With DFT-LDA, we obtain for Fe3CoNi in Cmcm, #63 a density of states within about 0.4 eV of the Fermi level of 1.320 states/eV per atom, a spin polarisation near the Fermi level of -25.21 % and a largest spin moment on one atom of 2.369 μB. Calculations on TiZn2Al in P4/mmm, #123 with hybrid DFT (HSE06) yield a volume of 15 Å³/atom. With DFT (r2SCAN), we obtain for Ni2PdIn in P4/mmm a density of 10.16 g/cm³, a mean distance to the nearest neighbour of 2.687 Å, a lattice constant a of 3.835 Å, a lattice constant c of 3.764 Å and a mean distance from the Pd site to its 12 nearest neighbours of 2.695 Å. With SCAN0, we obtain for ordered PbZn2S2.5Se0.5 in R3m, #160 (at the lattice parameters of Hg2Zn4S5Se) a calculated smallest direct gap of 2.318 eV. Calculations on PbH2CdO2Cl2 in P3m1 with TPSS yield a volume of 17 Å³/atom. Calculations on Ti4PdAg in Cmmm, #65 with OFR2 yield a density of states within about 0.2 eV of the Fermi level of 0.559 states/eV per atom. Calculations on BeCdHg3S5 in R3m, #160 with DFT (PBEsol) yield a formation energy of -0.4 eV/atom. With DFT (r2SCAN), we obtain for Rb2GeF4Br2 in I4/mmm, #139 a formation energy of -2.4 eV/atom. Calculations on SrNiZnGa in R3m, #160 with DFT (PBEsol) (remark: without LO-TO splitting) yield a highest zone-center phonon frequency of 236 cm-1. With DFT (r2SCAN), we obtain for Cu5Ga in Cmmm (+2% biaxial strain in the (001) plane, other dimensions held) a mean distance to the nearest neighbour of 2.566 Å, a shortest distance from Cu to its first shell of neighbours of 2.554 Å and a longest distance from Cu to its first shell of neighbours of 2.625 Å. Calculations on NiAsTe in Pmn21, #31 with SevenNet-l3i5 (machine-learned potential) yield a shear modulus (Hill average) of 30.10 GPa, a Young's modulus (Hill average) of 81.24 GPa, a Poisson's ratio (Hill average) of 0.349, a longitudinal speed of sound in a polycrystal of 4.192 km/s, a transverse speed of sound in a polycrystal of 2.018 km/s and an elastic Debye temperature of 250.7 K. Calculations on ordered In0.6Ga0.4P0.4Sb0.6 in R3m, #160 (+0.5% [0001] uniaxial strain) with SevenNet-l3i5 (machine-learned potential) yield a lowest optical phonon at the zone centre (negative if imaginary) of 26.04 cm⁻¹. Calculations on CoAlGe in P4/nmm, #129 (ε_biax = +2% in the (110) plane) with hybrid DFT (HSE06) yield a net magnetic moment of 0.3 μB/atom. With BLYP, we obtain for Cs2KInCl6 in R-3 a mean electronic relative permittivity of 2.580, a long-wavelength refractive index (mean over directions) of 1.606 and a birefringence (extraordinary less ordinary index) of 0.003. Calculations on Mg3Zn3S2TeSe3 in Cm, #8 with hybrid DFT (HSE06) yield a formation energy of -1.1 eV/atom. With SevenNet-l3i5 (machine-learned potential), we obtain for Si7C in P-4m2, #115 (at 5 GPa) a volume of 17 Å³/atom. Calculations on Al2H5F in C2 with DFT (r2SCAN) yield a volume of 9 Å³/atom. Calculations on La2ZnIn in Pmm2, #25 with r2SCAN+rVV10 yield a formation energy of -0.5 eV/atom. With DFT-LDA, we obtain for Ti3Cu in Pm-3n, #223 a calculated band gap of 0.0 eV. Calculations on ordered AuBr0.5I0.5 in P-421m, #113 with r2SCAN+D3(BJ) yield a lowest optical phonon at the zone centre (negative if imaginary) of 19.53 cm⁻¹. Calculations on HfIr2In in I4/mmm, #139 with OFR2 yield a calculated band gap of 0.0 eV. Calculations on Ba4Ge3O10 in I4/mmm with SOGGA yield a formation energy of -2.3 eV/atom. With DFT-LDA, we obtain for ordered Sn0.25Si0.75 in P-3m1, #164 a lowest optical phonon at the zone centre (negative if imaginary) of 49.69 cm⁻¹. Calculations on Sn5Se7 in C2/m with HISS (remark: doubtful) yield a calculated band gap of 0.2 eV. With DFT (PBEsol), we obtain for Ca3SSe2 in P-3m1 an elastic Debye temperature of 368.1 K. Calculations on SnSTe in F-43m, #216 with DFT (r2SCAN) yield a lowest optical phonon at the zone centre (negative if imaginary) of 41.64 cm⁻¹. As measured, RbBr (face-centred cubic, Fm-3m) has a density of 3.35 g/cm³. Calculations on rubidium bromide in P63/mmc, #194 with DFT (r2SCAN) yield a density of 3.311 g/cm³, a mean distance to the nearest neighbour of 3.467 Å, a lattice constant a of 4.754 Å, a lattice constant c of 8.477 Å and a mean distance from Rb to its 6 nearest neighbours of 3.467 Å. With DFT (PBEsol), we obtain for Fr4ZnAsP in R3m, #160 a bulk modulus of 14 GPa. With DFT (PBEsol), we obtain for CsCa4As3 in P4/mmm, #123 a volume of 35 Å³/atom. With rVV10, we obtain for WHf2S2Se4 in C2, #5 a formation energy of -1.0 eV/atom. Calculations on ordered PtSi0.75Ge0.25 in Pm, #6 with r2SCAN+SOC yield a formation energy of -0.6 eV/atom. In experiments on CdTe (F-43m), the volume is 34.01 Å³/atom (diffraction). Calculations on cadmium telluride in P42/mnm, #136 with Stillinger-Weber (force field) yield a volume of 37 Å³/atom.